Q: What does LDA give for a sheet of Bi4S3Te3 (C2/m) (1 layer)?
A: The valence band maximum below the vacuum level is 5.71 eV.

Task: estimate the PBEsol result for Al_Ge (site 2 of 2) in monoclinic Ge₂Sb₂Te₅ (Cm, no. 8) (1 of 8 replaced).
Answer: substitution energy -0.41 eV

Task: estimate the WC result for Cd_In (site 2 of 2) in trigonal In₂GaP₃ (P3m1, no. 156) (1 of 8 replaced) (remark: doubtful: it includes the strain energy of another functional's geometry).
Answer: substitution energy 0.91 eV

Q: What does LAK give for the trigonal ordered In₀.₅Ga₀.₅Sb(112̄0) surface (P3m1, no. 156) (8.9 Å thick film)?
A: The valence band maximum below the vacuum level is 4.88 eV.

Q: What does PBEsol give for monoclinic In₃GaN₃As (Cm, no. 8)?
A: The average distance between In and its 2 nearest neighbours is 2.176 angstrom and the average distance between Ga and its 2 nearest neighbours is 2.039 angstrom.

Task: estimate the PBE result for V_O (q = 0) (4-fold site) in tetragonal ordered Hf₀.₇₅Ti₀.₂₅O₂ (I4̄2m, no. 121) (24-atom cell, μi = μi(pure element)) (remark: doubtful: it includes the strain energy of another functional's geometry).
Answer: defect formation energy 5.54 eV

Task: estimate the LDA result for orthorhombic CrGe₂Se₃ (Immm, no. 71).
Answer: ΔHf -0.18 eV/atom

Task: estimate the PBE result for the rhombohedral ordered Ta₀.₅Nb₀.₅C(112̄0) surface (R3̄m, no. 166) (9.4 Å thick film).
Answer: electronic density of states near the Fermi level (within about 0.2 eV) 0.370 states/eV per atom

Task: estimate the PBE+D3(BJ) result for a sheet of rhombohedral InSbSeTe₂ (R3m, no. 160) (1L nanosheet) (remark: doubtful).
Answer: valence band maximum below the vacuum level 5.43 eV

Task: estimate the PBEsol result for a neutral O interstitial in GaB6As (C2) (32-atom cell, from the pure elements) (remark: doubtful: it includes the strain energy of another functional's geometry).
Answer: defect formation energy -1.30 eV

Q: What does MACE-MPA-0 (machine-learned potential) give for the rhombohedral ordered Mg₀.₅Zn₀.₅O(112̄0) surface (R3̄m, no. 166) (7.5 Å thick film)?
A: The surface energy per unit area is 1.72 J m⁻².

Task: estimate the PBEsol result for As substituting for Te in SnTe2 (Pa-3) (1 in 16).
Answer: electronic density of states near the Fermi level (within about 0.4 eV) 0.306 states/eV per atom

Q: What does RPBE give for the (010) surface of CoNiGeSi (Pmc21) (11.6 Å film) (remark: doubtful: it includes the strain energy of another functional's geometry)?
A: The surface energy per unit area is 1.71 J m⁻².

Q: What does MACE-MPA-0 (machine-learned potential) give for Sn_Bi in tetragonal Bi₂Pd (I4/mmm, no. 139) (1-in-18 doping, with -1.2% equibiaxial strain parallel to (001)) (remark: doubtful: it includes the strain energy of another functional's geometry)?
A: The substitution energy is -0.06 eV.

Task: estimate the PBEsol result for the (11-20) surface of Mg2Cl3Br (P-6m2) (4.3 Å film).
Answer: valence band maximum below the vacuum level 7.04 eV

Task: estimate the PBEsol result for the high-pressure rhombohedral KO₃Cl(112̄0) surface (8.6 Å thick film).
Answer: calculated minimum vertical band gap 5.293 eV
When bulk KO3Cl (P21/m) is measured, the band gap is 8.0 eV (reflection and photoemission yield spectra).